First-principles data

compound & symmetry & theory & remark & energy of formation [eV/atom] & measured \\
\hline
CrNi2Al & Pm-3m & MACE-MPA-0 (machine-learned potential) & not the ground state & -0.21 & - \\
NbCr$_3$Al$_2$C$_2$ & P3m1, trigonal & SevenNet-l3i5 (machine-learned potential) & - & -0.27 & - \\
Cu4Pb2SeSTe4 & Cm & PBEsol & - & -0.10 & - \\
HfBi & P6$_3$/mmc, hexagonal & PBEsol & - & -0.10 & - \\
AgInSn$_5$ & P4/mmm, tetragonal & PBEsol & - & 0.07 & - \\
Cu2ZnSnS4 & Fmm2 & PET-OMat-S (machine-learned potential) & - & -0.47 & Cu2ZnSnS4 (I-4): formation enthalpy -468 kJ/mol (at 298 K, by reaction calorimetry from simple sulphides) \\
Ga$_2$AsSb & Aem2, orthorhombic & SevenNet-0 (machine-learned potential) & - & -0.23 & - \\
MgMnRu$_2$ & R$\bar{3}$m, rhombohedral & PBEsol & - & 0.16 & - \\
Fe$_7$Co$_2$ & P$\bar{3}$m1, trigonal & SOGGA11 & - & -0.03 & - \\
WVTe$_4$ & Cmm2, orthorhombic & rev-vdW-DF2 & - & -0.14 & - \\
Ni3Cu3Ga2 & Pmmm & PBEsol & - & -0.26 & - \\
Zr$_6$CoSe$_2$ & P$\bar{6}$2m, hexagonal & SevenNet-l3i5 (machine-learned potential) & - & -0.71 & - \\
Mg2AlSi2 & Immm & r2SCAN+SOC & - & 0.03 & - \\
Ca2Hf2ZrO8 & C2/m & MACE-MPA-0 (machine-learned potential) & - & -3.52 & - \\
YSiGe & P6/mmm, hexagonal & r²SCAN & - & -0.51 & - \\
Pb$_2$SnSi$_3$C$_6$ & P1, triclinic & r2SCAN+rVV10+SOC & - & 0.81 & - \\